We ran r2SCAN+rVV10 on SnBiSbTe4 (P21/m) and found that its direction-averaged hole mass mh (harmonic mean) is 0.145 mₑ. We ran PBEsol on TiTeSe4O12 (P-1) and found that its enthalpy of formation is -1.23 eV/atom. When BaScCuSe3 (Cmcm) ([100] axis strained uniaxially by -1.5%) is calculated with r2SCAN, the theoretical direct band gap is 1.040 eV. When Co3Pt4Cu5 (P3m1) (fixed Co3Ag4Cu5 cell) is calculated with r2SCAN, the density of states N(E) averaged over approximately EF ± 0.4 eV is 0.674 states/eV per atom, the spin polarization near the Fermi level is -30.65 %, the G_VRH is 56.21 GPa, the polycrystalline Young's modulus (Hill) is 151.8 GPa, the elastic stiffness c11 is 316.6 GPa and the elastic stiffness c12 is 135.6 GPa. We ran r2SCAN on LaNbCo4 (F-43m) and found that its enthalpy of formation is 0.29 eV/atom. We ran HSE06 on CsNa2SbSe4 (I-42m) ([100] axis strained uniaxially by -0.8%) and found that its theoretical band gap Eg is 2.73 eV. We ran TPSS on Cs3KAg2Sb2 (Pm) and found that its enthalpy of formation is -0.36 eV/atom. We ran PBEsol on Ta11Mo (Immm) and found that its average volume per atom is 17.4 A^3/atom. We ran HSE06 on C4H10Cl2N10Zn (C2/c) (at 16 GPa) and found that its theoretical band gap Eg is 5.50 eV. We ran r2SCAN on HfTa2C (Cmmm) (Cmmm ordering, 44% unlike pairs) and found that its average volume per atom is 15.9 A^3/atom. When Y3ZrRh4 (P4/mmm) is calculated with PET-OMAD-S (machine-learned potential), the average volume per atom is 18.8 A^3/atom. When CaIn2SiO6 (Cc) is calculated with PBEsol (remark: doubtful), the direction-averaged hole mass mh (harmonic mean) is 2.468 mₑ. We ran HSE06 on GaAl3BAs5 (R3m) (R3m order with 14% unlike pairs) and found that its theoretical band gap Eg is 0.99 eV. We ran PBEsol on Ga2Al4P3Sb3 (P-4m2) (P-4m2 ordering, 22% unlike pairs) and found that its average volume per atom is 24.4 A^3/atom. We ran CHGNet 0.3.0 (machine-learned potential) on hexagonal ZnTe (P63mc) ((11-20) biaxial strain, ε = -3%) and found that its average volume per atom is 29.2 A^3/atom. As measured, unstrained ZnTe (P63mc) has a volume of 27.59 Å³/atom (diffraction). We ran HISS+SOC on Mg3Zn5S6Te2 (P3m1) and found that its theoretical direct band gap is 1.446 eV and its direction-averaged hole mass mh (harmonic mean) is 0.296 mₑ.